First-principles data

| formula | symmetry | case | experiment | theory | remark | result |
|---|---|---|---|---|---|---|
| Re-Co-Ni-Sn compound Re4CoNiSn6 | Immm | - | - | revTPSS | - | density of states within about 0.4 eV of the Fermi energy 0.655 states/eV per atom |
| zirconium molybdenum nitride ZrMoN | P4/nmm | +0.5% [110] uniaxial strain | - | r2SCAN | - | volume 13.5 Å³ per atom |
| BAl5N4P2 | P3m1 | - | - | PET-MAD-S 1.6 (machine-learned potential) | - | G_VRH 93.68 GPa; Hill Young's modulus EH 234.1 GPa; single-crystal elastic constant C11 277.8 GPa; single-crystal elastic constant C12 85.08 GPa; single-crystal elastic constant C13 84.44 GPa; single-crystal elastic constant C33 344.8 GPa |
| Ga2InBSb4 | R3m | - | - | MACE-MPA-0 (machine-learned potential) | - | formation enthalpy 0.13 eV per atom |
| AuIrS2 | R-3m | - | - | r2SCAN | - | volume 19.3 Å³ per atom |
| Ge4S2Se5Te | P3m1 | - | - | rVV10 | - | density of states within about 0.4 eV of the Fermi energy 0.416 states/eV per atom |
| nickel tin antimonide NiSnSb | F-43m | - | - | sX-LDA | - | calculated E_gap 0.00 eV |
| Li4Si2SeS5 | P1 | - | - | HSE06 | - | volume 20.1 Å³ per atom |
| Zn2Ga3AlO8 | R-3m | - | - | r2SCAN | - | lattice parameter along the a axis 5.862 Å; c 14.24 Å; calculated density 5.817 g cm⁻³; mean nearest-neighbour distance 1.947 Å; shortest Zn–neighbor distance in the first coordination shell 1.959 Å; first-shell Zn bond distance (max.) 1.969 Å |
| lanthanum platinum antimonide LaPtSb | P63/mmc | - | - | SevenNet-0 (machine-learned potential) | - | bulk elastic modulus 84 GPa |
| Be2FrBO3F2 | R32 | - | - | rSCAN | doubtful: it includes the strain energy of another functional's geometry | formation enthalpy -3.06 eV per atom |
| Sr-La-Ag-Sn compound SrLaAg2Sn2 | P-3m1 | - | - | PBEsol | without LO-TO splitting | highest Γ-point phonon frequency 162 1/cm |
| post-perovskite MgSiO3 | - | +1.12% shear deformation between [010] and [100] | - | PET-OMat-S (machine-learned potential) | - | energy relative to the unstrained structure 0.182 meV/atom; shearing stress 0.638 GPa |
| LiNbSeO6 | R3 | on the lattice of LiNbTeO6 | - | GLLB-SC | - | calculated E_gap 2.72 eV |
| WO2Cl2 | Cmcm | - | - | r2SCAN+rVV10 | without LO-TO splitting | highest Γ-point phonon frequency 794 1/cm |
| cesium potassium actinium telluride Cs2KAc3Te6 | C2/m | - | - | r2SCAN | - | formation enthalpy -1.78 eV per atom |
| HgNa2SiS2Se2 | Fmm2 | - | - | r2SCAN+SOC | - | formation enthalpy -0.84 eV per atom |
| yttrium gallium oxide Y3GaO6 | Cmc21 | at 12 GPa | Y3GaO6 (Cmc21) at ambient pressure: band gap 5.49 eV (powder, UV-visible absorption) | PBEsol0 | - | calculated E_gap 6.33 eV |
| gold antimonide AuSb2 | Pnnm | - | AuSb2 (Pa-3): formation enthalpy -19.46 kJ/mol (298 K) | SCAN+rVV10 | - | formation enthalpy -0.16 eV per atom |
| nickel indium germanide Ni3In2Ge | P6/mmm | - | - | r2SCAN | - | lattice parameter along the a axis 4.984 Å; c 4.475 Å; calculated density 8.251 g cm⁻³; mean nearest-neighbour distance 2.548 Å |
| AlGa2PO7 | Cm | - | - | r2SCAN+D4 | - | ⟨ε∞⟩ 3.052; long-wavelength refractive index n∞ averaged over polarisation directions 1.747 |
| W-Cr compound W3Cr | Pm-3n | - | - | PBEsol | - | longitudinal wave velocity of the polycrystalline aggregate 5.490 km s⁻¹; speed of sound (shear waves, polycrystal) 2.973 km s⁻¹; ΘD (elastic) 402.0 K |
| rock-salt MgSe | Fm-3m | +2.4% uniaxial strain along [001] | unstrained MgSe (zinc blende, F-43m): band gap 4.05 eV (300 K) | DD-r2SCANH | - | calculated min. direct gap 4.134 eV |
| titanium tantalum antimonide TiTaSb | I4/mmm | - | - | HSE03 | without LO-TO splitting | highest Γ-point phonon frequency 251 1/cm |
| BSi2P | I-42d | at 4 GPa | - | PET-OMAD-S (machine-learned potential) | - | volume 14.6 Å³ per atom |
| Ba-Ag-La compound BaAg4La | F-43m | - | - | BEEF-vdW | - | formation enthalpy -0.15 eV per atom |
| cesium palladium bromide CsPdBr3 | C2/m | - | - | MVS | - | calculated min. direct gap 1.356 eV |
| SnSi2Ge2 | Cm | at 1 GPa | - | HSE06 | - | calculated E_gap 0.78 eV |
| Ba-Al-Ga compound BaAl2Ga2 | I4/mmm | same cell size and shape as BaAl2Sn2 | - | PBEsol | - | density of states within about 0.2 eV of the Fermi energy 0.464 states/eV per atom; isotropically averaged Drude plasma energy 4.375 eV; unscreened plasma energy in the basal plane 5.023 eV; intraband plasma energy for polarisation parallel to the c axis 2.639 eV; bulk resistivity × MFP, directional mean 18.11 10⁻¹⁶ Ω m²; product of resistivity and electron mean free path in the ab plane 14.08 10⁻¹⁶ Ω m² |
| Na2PbCdCl6 | R3 | +0.5% uniaxial strain along [1-100] | - | GW (G₀W₀@HSE06) | - | calculated min. direct gap 6.128 eV |
| Li2RbBN2 | I4/mmm | same cell size and shape as KLi2BN2 | - | r2SCAN | - | mean nearest-neighbour distance 1.853 Å; mean bond length between the Rb site and its 22 nearest neighbours 3.005 Å |
| zirconium molybdenum sulfide ZrMoS4 | Cm | - | - | HSE06+D3(BJ) | - | frequency of the lowest Γ-point optical mode (negative values denote imaginary frequencies) 113.4 1/cm |